Simulation summary

Gd2Ru3Ge5 [Ibam] was studied in PBE+U, where its atomic volume equals 18.1 Å3/atom.

ordered Ge$_{0.4}$Si$_{0.6}$C [R3m] was studied in DFT-PBEsol, where its atomic volume equals 10.9 Å3/atom.

Within PET-OMAD-S (machine-learned potential), ordered Hg$_{0.5}$Zn$_{0.5}$Te [R3m] ((0001) in-plane biaxial strain of +3%) is found to have an atomic volume of 32.4 Å3/atom.

Ti3MoN2 [Imm2] was studied in DFT-PBEsol, where its atomic volume equals 12.2 Å3/atom.

Within DFT-PBEsol, gallium-I ((100) in-plane biaxial strain of -1%) (remark: doubtful: the k-mesh, or the interpolation on it, may be too coarse) is found to have an atomic volume of 19.2 Å3/atom. Experiment gives unstrained Ga (Cmce) a volume of 19.47 Å³/atom (diffraction).

Within PET-OMat-S (machine-learned potential), VCoSi [F-43m] is found to have an atomic volume of 13.3 Å3/atom. In experiments on VCoSi (Pnma), the volume is 12.23 Å³/atom (293 K, diffraction).

Within DFT-PBE, BaNi$_{5}$Sb$_{3}$ [Cmcm] is found to have an atomic volume of 18.6 Å3/atom.

TaVS$_{5}$ [I4mm] was studied in SevenNet-l3i5 (machine-learned potential), where its atomic volume equals 31.9 Å3/atom.

Within DFT (LDA), Sn$_{5}$C$_{3}$ [P-43m] is found to have an atomic volume of 19.1 Å3/atom.

Within MACE-MPA-0 (machine-learned potential), ordered Mg$_{0.5}$Hg$_{0.5}$Se$_{5}$ [C2/m] is found to have an atomic volume of 27.0 Å3/atom.

Within MACE-MPA-0 (machine-learned potential), ScIn$_{3}$O$_{6}$ [R3] ((0001) in-plane biaxial strain of -0.8%) is found to have an atomic volume of 12.8 Å3/atom.

coesite (silica) [C2/c] was studied in BKS (force field), where its atomic volume equals 11.6 Å3/atom. In experiments on it, the volume is 11.39 Å³/atom (diffraction).